DFT results

MnSr₄O₆ [#139] by r2SCAN meta-GGA → formation energy -2.84 eV/atom
TiFeAl [Ama2] by r2SCAN meta-GGA → formation energy -0.34 eV/atom
MoSI [#216] by rev-vdW-DF2 → formation energy -0.66 eV/atom
VFePbO₅ [#15] by r2SCAN+U → formation energy -1.96 eV/atom
EuRh2As2 [I4/mmm] by r2SCAN meta-GGA → formation energy -0.92 eV/atom
B2 RbF by r2SCAN+rVV10 → formation energy -2.89 eV/atom; vs lab value: RbF (Fm-3m): formation enthalpy = -558 kJ/mol (298 K, thermochemical tables)
NiZnGe₂O₆ [#15] by r2SCAN+U → formation energy -1.75 eV/atom
Cu₂MgGd₂ [#127] by r2SCAN meta-GGA → formation energy -0.19 eV/atom
O3-TiNaS₂ by r2SCAN+rVV10 → formation energy -1.61 eV/atom
Zr₆SiSb₂ [#189] by r2SCAN meta-GGA → formation energy -0.81 eV/atom
ScYbAs [#139] by r2SCAN+rVV10 → formation energy -1.16 eV/atom
HgRb₂Cl₄ [#139] by r2SCAN+rVV10 → formation energy -1.68 eV/atom